According to PBE, LuTaO4 in #115 (remark: doubtful) has an effective mass of electrons of 0.70 m_0.
According to PBEsol, NaAuO2 in #63 has a volume of 14.8 Å³ per atom.
Experiment gives La (Fm-3m) a volume of 37.13 Å³/atom (diffraction). According to PBEsol, β-La has a volume of 33.7 Å³ per atom.
At the PBEsol level, ordered Ge0.25Si0.75O2 in #10 shows a volume of 8.3 Å³ per atom.